DFT results

| Crystal | Symmetry | System | lab value | Theory | Remark | Result |
|---|---|---|---|---|---|---|
| orthorhombic In$_{2}$Al$_{2}$PAsSb$_{2}$ | Fmm2 | +2% uniaxial deformation along [100], cell otherwise fixed | - | DFT-r2SCAN | - | lowest q = 0 optical phonon frequency ν$_{opt}$ (minus sign if imaginary) 64.86 cm⁻¹ |
| Hg4S3Te | P3m1 | - | - | DFT-r2SCAN | - | lowest q = 0 optical phonon frequency ν$_{opt}$ (minus sign if imaginary) 12.57 cm⁻¹ |
| rhombohedral ordered Ga$_{0.5}$In$_{0.5}$S | R$\bar{3}$m | - | - | DFT-HSE06 | - | calculated band gap 0.16 eV |
| CdZn2S2Se | R3m | - | - | Stillinger-Weber (force field) | - | volume per atom 22.2 Å^3/atom |
| cubic ordered Hf$_{0.5}$Zr$_{0.5}$Co$_{2}$ | F$\bar{4}$3m | - | - | DFT-PBEsol | - | volume per atom 13.0 Å^3/atom |
| trigonal PtHfSe$_{3}$Te | P3m1 | - | - | r²SCAN+D3(BJ) | - | a-axis length 3.800 Å; length of lattice vector c 11.97 Å; D$_{calc}$ 8.186 g/cc; average nearest-neighbor distance 2.628 Å; shortest Pt nearest-neighbour distance 2.558 Å; longest center-to-vertex distance in the Pt coordination polyhedron 2.622 Å |
| monoclinic ordered BCl$_{1.5}$I$_{1.5}$ | Pm | at 3 GPa | - | r²SCAN+D3(BJ) | - | lowest q = 0 optical phonon frequency ν$_{opt}$ (minus sign if imaginary) 39.24 cm⁻¹ |
| rhombohedral BiGaMg$_{2}$O$_{6}$ | R3 | -4.5% equibiaxial strain in (10$\bar{1}$0) | - | r²SCAN+D4 | - | orientationally averaged electronic relative permittivity ε$_{r}$,∞ 4.469; directionally averaged long-wavelength refractive index 2.114 |
| triclinic Au$_{4}$Se$_{4}$Br$_{3}$Cl | P1 | - | - | PBEsol+SOC | - | calculated band gap 0.50 eV |
| hexagonal InYCu | P6$_{3}$/mmc | - | - | DFT-PBEsol | - | DOS within ~0.2 eV of E$_{F}$ 0.645 states/eV per atom; Voigt–Reuss–Hill shear modulus 43.59 GPa; Hill Young's modulus E$_{H}$ 110.6 GPa; Voigt-Reuss-Hill Poisson ratio ν$_{VRH}$ 0.268; longitudinal sound velocity v$_{l}$ (polycrystalline) 4.403 km s⁻¹; polycrystalline transverse sound velocity 2.478 km s⁻¹ |
| trigonal PtHfS$_{4}$ | P$\bar{3}$m1 | +1% equibiaxial strain in (0001) | - | HSE06+D3 | - | calculated band gap 1.51 eV |
| triclinic Ga$_{2}$Rb$_{2}$Br$_{5}$Cl | P1 | - | - | DFT (LDA) | - | volume per atom 32.3 Å^3/atom |
| cubic spinel Ge$_{3}$N$_{4}$ | - | at 5 GPa | Ge3N4 (Fd-3m) at ambient pressure: highest zone-centre phonon 856 cm⁻¹ (powder, Raman spectroscopy) | DFT-PBEsol | without LO-TO splitting | highest phonon wavenumber at q = 0 (without LO–TO splitting) 853 cm⁻¹ |
| monoclinic SnGe$_{5}$S$_{2}$Te$_{4}$ | Cm | -1% uniaxial strain parallel to [100] | - | PET-MAD-S 1.6 (machine-learned potential) | - | lowest q = 0 optical phonon frequency ν$_{opt}$ (minus sign if imaginary) 46.66 cm⁻¹ |
| trigonal Ga$_{3}$SbTe$_{2}$ | P$\bar{3}$m1 | - | - | DFT-r2SCAN | - | volume per atom 24.6 Å^3/atom |
| tetragonal Pt$_{2}$ZrCa | P4/mmm | - | - | SevenNet-l3i5 (machine-learned potential) | - | formation energy per atom -1.00 eV per atom |